DFT results

intermetallic FeRuPt$_4$Ni$_4$ (No. 99), -0.75% biaxial strain in the (110) plane by PBEsol → V/N 12.7 Å3/atom
Hf4SnS7Se3 (P3m1), +0.8% uniaxial strain along [11-20] by rev-vdW-DF2 → V/N 23.2 Å3/atom
YTaO4 (P-4m2), at 10 GPa by PBEsol → V/N 10.7 Å3/atom; vs measured: YTaO4 (P2/c) at ambient pressure: volume 12.25 Å³/atom (diffraction)
CH$_4$As$_2$Te (No. 14) by rVV10 → V/N 18.9 Å3/atom
intermetallic V$_8$Al (No. 71) by SevenNet-0 (machine-learned potential) → V/N 13.7 Å3/atom
Hf$_4$ZrN$_4$ (hafnium zirconium nitride) (No. 87), -1.5% biaxial strain in the (001) plane by r2SCAN → V/N 12.8 Å3/atom
Ag$_2$CaSiS$_4$ (No. 31) by PBEsol → V/N 22.3 Å3/atom
Ta6MoW4Rh (Imm2) by r2SCAN → V/N 16.6 Å3/atom
C12H24N2S2 (P-1) by rVV10 → V/N 8.7 Å3/atom
Ce2FeO4 (I4/mmm) by PBEsol → V/N 12.3 Å3/atom
tetragonal BaWO$_4$, started as C2/c by r2SCAN (remark: doubtful: a label or description may not fit the structure that was computed) → V/N 16.9 Å3/atom
Ru3Ga2B2 (Cmmm), +2.4% uniaxial strain along [001] by r2SCAN → V/N 11.4 Å3/atom
InBiO2 (C2/c) by r2SCAN → V/N 16.7 Å3/atom
Ba4PtAg (C2/m) by r²SCAN+rVV10 → V/N 47.6 Å3/atom
KAlTe2 (Cccm) by HSE06 → V/N 36.9 Å3/atom
Ca$_2$CuWO$_6$ (calcium copper tungsten oxide) (No. 12) by PBEsol → V/N 11.8 Å3/atom